Computed values

TaSn₂YN₄ (P3m1, no. 156) was studied in r2SCAN+rVV10, where its mean atomic volume equals 15 Å3/atom.

Sn₂Al₃Nb₁₅ (P4̄m2, no. 115) was studied in r2SCAN, where its mean atomic volume equals 18 Å3/atom.

Pt₂Sc₅Sb (I4/mcm, no. 140) (NSP calculation) was studied in r2SCAN, where its mean atomic volume equals 21 Å3/atom.

Within r2SCAN+rVV10, GaNi₃P₃ (Pmn2₁, no. 31) is found to have a mean atomic volume of 13 Å3/atom.

Within r2SCAN+rVV10, HgCu₂O₄ (P4₂/mmc, no. 131) is found to have a mean atomic volume of 13 Å3/atom.

Within r2SCAN, FeMnAs (P6̄2m, no. 189) is found to have a mean atomic volume of 14 Å3/atom. In the lab, it shows a volume of 13.38 Å³/atom (diffraction).

Fe₄HfAs₄ (P3̄m1, no. 164) was studied in r2SCAN+rVV10, where its mean atomic volume equals 16 Å3/atom.

W2Mo2Mn (R-3m) was studied in r2SCAN, where its mean atomic volume equals 15 Å3/atom.

ZrCu₂O₄ (P1̄, no. 2) was studied in r2SCAN, where its mean atomic volume equals 13 Å3/atom.

Within r2SCAN, Ge₃O₅ (Pmn2₁, no. 31) is found to have a mean atomic volume of 11 Å3/atom.

Mn₈Ti₅ (Cm, no. 8) was studied in r2SCAN, where its mean atomic volume equals 15 Å3/atom.

SiSO4 (P1) was studied in r2SCAN+rVV10, where its mean atomic volume equals 13 Å3/atom.

Within r2SCAN, CuLa₂SrO₅ (Pnma, no. 62) is found to have a mean atomic volume of 16 Å3/atom.

TaMg₃O₅ (P1, no. 1) was studied in r2SCAN, where its mean atomic volume equals 10 Å3/atom.

MnNi₅Li₂O₈ (P4₁22, no. 91) was studied in r2SCAN+U, where its mean atomic volume equals 9 Å3/atom.

Within r2SCAN, InRuCa₂ (P4/mmm, no. 123) is found to have a mean atomic volume of 23 Å3/atom.

ZrCO₄ (I4̄2m, no. 121) was studied in r2SCAN+rVV10, where its mean atomic volume equals 9 Å3/atom.

CaCu3Ge4O12 (Im-3) was studied in r2SCAN+U, where its mean atomic volume equals 9 Å3/atom.

Cu₄BiO₄ (C2/m, no. 12) was studied in r2SCAN+rVV10, where its mean atomic volume equals 13 Å3/atom.

TcMn₂O₆ (P3̄1m, no. 162) was studied in HSE06, where its mean atomic volume equals 10 Å3/atom.

Within r2SCAN, BaYO₄B (Pmma, no. 51) is found to have a mean atomic volume of 15 Å3/atom.

Within r2SCAN+rVV10, LaYSiS5 (P212121) is found to have a mean atomic volume of 24 Å3/atom.

berdesinskiite (V₂TiO₅) was studied in r2SCAN+U, where its mean atomic volume equals 11 Å3/atom.

Within r2SCAN+rVV10, CrIr2O7 (Immm) is found to have a mean atomic volume of 11 Å3/atom.